When tetragonal Ga2GeTe (I-42d) (+3% equibiaxial strain in (001)) is calculated with DFT-PBEsol (remark: without LO-TO splitting), the maximum zone-center phonon frequency (no LO-TO splitting) is 272 cm⁻¹.
When monoclinic Al2CrN3 (C2/m) is calculated with DFT-r2SCAN, the V/N is 9 Å³ per atom.
When ZnHg3SeTe3 (R3m) is calculated with PET-MAD-S 1.6 (machine-learned potential), the V/N is 32 Å³ per atom.
When trigonal CSi2Sn5 (P3m1) is calculated with DFT-r2SCAN, the volumetric mass density is 5.243 g/cm^3, the mean nearest-neighbor separation is 2.414 Å, the unit cell dimension a is 4.172 Å, the cell length c is 13.91 Å and the mean bond length between the Sn site and its 4 nearest neighbours is 2.664 Å.
We ran DFT (LDA) on Na2AgAuSe2 (P-6m2) and found that its lowest Γ-point phonon frequency excluding acoustic modes (imaginary reported as negative) is -53.38 cm⁻¹.
We ran rVV10 on ZrSe2I2 (C2/m) (+1% biaxial strain in the (001) plane) and found that its computed VBM–CBM gap is 1.0 eV.
When monoclinic KPSSe (Cc) is calculated with AM05, the formation energy from the elements is -0.6 eV atom⁻¹.
When tetragonal O3SrTi (I4/mcm) (uniaxially strained by +1% along [100]) is calculated with PET-MAD-S 1.6 (machine-learned potential), the V/N is 12 Å³ per atom. Experiment gives unstrained O3SrTi (I4/mcm) a volume of 11.84 Å³/atom (diffraction).
We ran DFT-PBEsol on orthorhombic AgAsCs2 (Cmcm) (+4.5% (001) biaxial strain, out-of-plane dimension fixed) (remark: doubtful) and found that its mean electronic dielectric constant ε_∞ is 7.049 and its n_avg (long-wavelength limit, mean over directions) is 2.655.
We ran SCAN+rVV10 on monoclinic F6In2Zr (C2/m) and found that its hole conductivity effective mass (directional harmonic mean) is 0.960 m₀.
We ran AM05 on tetragonal GeHfS4 (I41/a) (remark: doubtful: it includes the strain energy of another functional's geometry) and found that its formation energy from the elements is -0.7 eV atom⁻¹.
We ran MACE-MPA-0+D3(BJ) (machine-learned potential) on orthorhombic AsF3 (Ama2) (remark: doubtful: it relaxed to a cell whose proportions differ from the given one's by over 8%) and found that its V/N is 18 Å³ per atom.
We ran Stillinger-Weber (force field) on tetragonal Cd5S2Te3 (I-4m2) (remark: without LO-TO splitting) and found that its maximum zone-center phonon frequency (no LO-TO splitting) is 366 cm⁻¹.
When trigonal Ag2BaLaZn2 (P-3m1) is calculated with PET-OMAD-S (machine-learned potential), the lowest Γ-point phonon frequency excluding acoustic modes (imaginary reported as negative) is 51.29 cm⁻¹.
When cubic Cl6Fr2Mn (Fm-3m) is calculated with HISS, the computed VBM–CBM gap is 2.7 eV.
We ran PET-MAD-S 1.6 (machine-learned potential) on tetragonal AuFRaSe (P4/nmm) (-0.5% equibiaxial strain in (110)) and found that its lowest Γ-point phonon frequency excluding acoustic modes (imaginary reported as negative) is -54.17 cm⁻¹.